Computed values

Calculations on Pb3SSe2 (P-3m1) with PBEsol+SOC yield a theoretical band gap E_g of 0.0 eV.
With DFT-PBE, we obtain for a nanosheet of Hf3S5Te an E_f of -1.5 eV/atom.
Calculations on the tin zinc oxide SnZnO2 (P3m1) with DFT-PBEsol yield a min. optical phonon freq. at Γ (imag. as negative) of -30.34 1/cm.
Calculations on Ga3Al3N2P4 (Cm) (+0.8% biaxial strain in the (010) plane) with SevenNet-0+D3(BJ) (machine-learned potential) yield a strain energy E_s of 0.914 meV atom⁻¹ and a mean in-plane stress σ_∥ (positive = tensile) of 1.067 GPa.
Calculations on the hafnium rhodium germanide HfRhGe (P-62m) ((0001) plane strained biaxially by +2%) with DFT-r2SCAN yield a lattice parameter along the a axis of 6.701 Å, a c-axis lattice parameter of 3.816 Å, a ρ_calc of 11.89 g/cm³, an average nearest-neighbor distance ⟨d_NN⟩ of 2.620 Å, a shortest Hf–neighbor distance in the first coordination shell of 2.767 Å and a maximum first-shell bond length around hafnium of 3.471 Å. In the lab, unstrained HfRhGe (P-62m) shows a = 6.591, c = 3.882 Å (X-ray powder diffraction).
With DFT-PBEsol, we obtain for MnCoNi intermetallic (P3m1) a D(E) averaged from about 0.2 eV below to about 0.2 eV above E_F of 1.609 states/eV per atom, a mean Fermi velocity ⟨v_F⟩ of 1.985 10⁵ m/s, a degree of spin polarisation around E_F of 18.98 % and a largest on-site spin moment of 2.131 μ_B.
With r2SCAN+rVV10, we obtain for Pb4SSeTe2 (Pmmm) (remark: doubtful: it includes the strain energy of another functional's geometry) an E − E(Pmm2 ordering) of 33.84 meV atom⁻¹.
Calculations on the magnesium silver antimonide Mg14AgSb (P-6m2) (+1% [0001] uniaxial strain) with DFT-PBEsol yield a volume per atom of 22 Å³/atom.
With DFT-r2SCAN, we obtain for Pb3SnTi2O9 (Cmmm) (at 1.5 GPa) (remark: doubtful) a hole effective mass (harmonic mean over directions) of 0.527 m_e.
Calculations on the manganese tin titanium oxide Mn2SnTiO6 (R3) with DFT (LDA) yield a hole effective mass (harmonic mean over directions) of 2.010 m_e and a largest on-site spin moment of 4.108 μ_B.
With DFT-PBEsol, we obtain for a nanosheet of GeS2Se2Sn a valence band maximum below the vacuum level of 5.8 eV.
Calculations on the aluminum nitride AlN (F-43m) ((111) plane strained biaxially by -2%) with GLLB-SC yield an electron band mass of 0.41 m_e.